Computed values

## GeSSe, free-standing 2D crystal, with -1% equibiaxial strain applied in the sheet plane
r²SCAN results
remark: doubtful
ionization energy: 5.82 eV

## monoclinic Cu$_{2}$SnS$_{3}$(010) surface (Cc, No. 9), d$_{slab}$ = 17.1 Å
HSE03 results
ionization energy: 5.47 eV
experiment: Cu2SnS3 (Cc): ionisation energy = 5.18 eV (powder, photoemission yield spectroscopy)

## LiAlPI (R3m), (11-20) surface, 6.3 Å film
LDA results
remark: doubtful: the cells may differ in a second way, such as a distortion that only some of them made, so their differences needn't come from the stated change
ionization energy: 5.03 eV

## AlN, slab cut parallel to the (11$\bar{2}$0) plane, thickness ≈ 8 Å
GGA-PBEsol results
ionization energy: 5.71 eV

## monoclinic BaSnS$_{2}$(010) surface (P2$_{1}$/c, No. 14), d$_{slab}$ = 11.9 Å
AM05 results
ionization energy: 3.31 eV

## trigonal SnGe$_{2}$SSe$_{2}$(11$\bar{2}$0) surface (P3m1, No. 156), d$_{slab}$ = 7.9 Å
HSE03 results
ionization energy: 4.97 eV

## rhombohedral AuGaSTe(11$\bar{2}$0) surface (R3m, No. 160), d$_{slab}$ = 8.5 Å
GGA-PBE results
ionization energy: 5.28 eV

## trigonal Al$_{2}$PSb(11$\bar{2}$0) surface (P3m1, No. 156), d$_{slab}$ = 6.1 Å
WC results
ionization energy: 4.96 eV